Computed values

[DFT (r2SCAN)] famatinite-type Cu3SbSe4, (100)-oriented surface, 8.4-Å-thick slab: surface formation energy = 0.61 J m-2
[DFT (LDA)] Al3NiPt (space group P3m1, #156), (11-20)-oriented surface, 6.2-Å-thick slab: WF = 4.87 eV
[mBJ] wurtzite indium monoarsenide: theoretical band gap E_g = 0.64 eV; vs experimental value: InAs (wurtzite, P63mc): band gap = 0.48 eV (nanostructure, 10 K, polarized photocurrent spectroscopy)
[DFT-PBEsol] Pb3Se2Te (space group C2/c), (010) surface, 19.8 Å film: electron affinity (EA) = 4.40 eV
[DFT-PBEsol] Si3Ge5 (space group P-43m, #215) (remark: doubtful): ΔH_mix from the Fd-3m end members Si and Ge = 20.56 meV per atom
[RPBE+D3] ε-indium(II) selenide, 2D slab, 3 layers thick: electron affinity (EA) = 4.49 eV; vs experimental value: InSe (layered, R3m): electron affinity = 4.45 eV (few layers)
[HSE06@PBE] burnt lime, (001)-oriented surface, 14.5-Å-thick slab: electron affinity (EA) = 1.01 eV; vs experimental value: CaO (Fm-3m): electron affinity = 1 eV
[DFT-PBEsol] Y2HfO5 (space group Cmcm) (remark: doubtful: it includes the strain energy of another functional's geometry): E_f = -3.72 eV/atom
[DFT-PBE] TiHf2C3 (space group P-3m1, #164), neutral titanium vacancy defect, 24-atom supercell, referenced to the pure elements: defect formation energy = 8.90 eV
[DFT-PBEsol] HfMoSi (space group Pnma), (010) surface, 3.5 Å film: mean nearest-neighbour distance = 2.459 Å, slab thickness between the outermost nuclei = 2.071 Å, smallest interatomic separation = 2.243 Å
[DFT (r2SCAN)] Pd2HgTe3 (space group P-3m1): average DOS within approximately ±0.4 eV of the Fermi level = 0.267 states/eV per atom
[PET-OMat-S (machine-learned potential)] FePd2Ni4 (space group C2/m): bulk elastic modulus = 183 GPa
[DFT-PBEsol] In3PAs2 (space group C2221, #20): bulk elastic modulus = 60 GPa
[SevenNet-0 (machine-learned potential)] BiNaCs2F6 (space group P4/mmm, #123), neutral cesium vacancy defect, 30-atom supercell, referenced to the pure elements: defect formation energy = 4.05 eV
[PBE+D3(BJ)] 1T-PtSe2 (space group P-3m1), sheet, 3 layers: WF = 4.64 eV
[DFT (r2SCAN)] MoWC2 (space group P-6m2, #187), (11-20)-oriented surface, 7.2-Å-thick slab: WF = 4.48 eV
[HSE06@PBE] aluminium nitride (space group Fm-3m, #225), (001)-oriented surface, 6.1-Å-thick slab: theoretical direct band gap = 4.346 eV; vs experimental value: AlN (F-43m): smallest direct gap = 5.93 eV (film, spectroscopic ellipsometry)
[DFT (r2SCAN)] Ga3InAl2P6 (space group Cm, #8): reciprocal of the direction-averaged inverse hole effective mass = 0.299 m₀, ΔH_mix relative to InGaP2 (Cm) and AlGaP2 (Cm) = -0.760 meV per atom
[DFT (LDA)] CdPbSSe (space group R3m, #160): lowest optical phonon frequency at Γ (imaginary shown as negative) = 64.24 1/cm
[DFT-PBE] W3MoO12 (space group Im-3m, #229): Debye temperature (elastic) = 611.9 K
[RPBE] TlCsIBr2 (space group P4/mmm, #123): average DOS within approximately ±0.4 eV of the Fermi level = 0.252 states/eV per atom
[DFT-PBE] zinc-blende scandium(III) nitride (space group F-43m, #216), neutral scandium vacancy defect, 32-atom host supercell: highest spin moment of any atom = 0.384 μB
[AM05] elemental ruthenium, film, in (10-10) orientation,, ≈12 Å thick, Ru → Fe substitution at the outermost Ru sites: average DOS within approximately ±0.2 eV of the Fermi level = 1.165 states/eV per atom, spin polarization near E_F = -13.44 %, highest spin moment of any atom = 2.712 μB
[PET-OMat-S (machine-learned potential)] In4PSb2As (space group Pm, #6): longitudinal sound speed in the polycrystalline material = 3.775 km s⁻¹, polycrystalline transverse sound velocity = 2.107 km s⁻¹, Debye temperature (elastic) = 219.9 K
[DFT-PBEsol] Li2ScAg2 (space group C2/m), neutral Li-on-Ag antisite, 30-atom cell, from the pure elements: defect formation energy = 0.71 eV
[DFT (LDA)] theta-Al2O3 (space group C2/m), (001) surface, 21.7 Å film: theoretical direct band gap = 3.011 eV; vs experimental value: bulk Al2O3 (sapphire, R-3c): band gap = 9.0 eV (300 K)
[MACE-MPA-0 (machine-learned potential)] Al6Ni5Pd (space group C2/m, #12), (001)-oriented surface, 18.4-Å-thick slab: surface formation energy = 1.53 J m-2
[DFT-PBEsol] HfWO4 (space group Pmmm, #47): average DOS within approximately ±0.4 eV of the Fermi level = 0.489 states/eV per atom
[DFT (r2SCAN)] Zr2MoWO10 (space group Cm): E_f = -2.73 eV/atom
[DFT (r2SCAN)] zircon-type hafnium(IV) silicate, (110)-oriented surface, 9.4-Å-thick slab: electron affinity (EA) = 3.14 eV
[DFT-PBEsol] CuCo (space group P-6m2, #187): average DOS within approximately ±0.4 eV of the Fermi level = 1.046 states/eV per atom, spin polarization near E_F = -62.63 %, highest spin moment of any atom = 1.481 μB
[PBE+D3(BJ)] carborundum (space group P3m1, #156), nitrogen replacing carbon (site 2 of 5), 1 in every 20 substituted: theoretical maximum gap around the Fermi energy = 1.181 eV, theoretical E_LUMO − E_HOMO = 0.000 eV; vs experimental value: undoped SiC (4H, P63mc): band gap = 3.23 eV (300 K)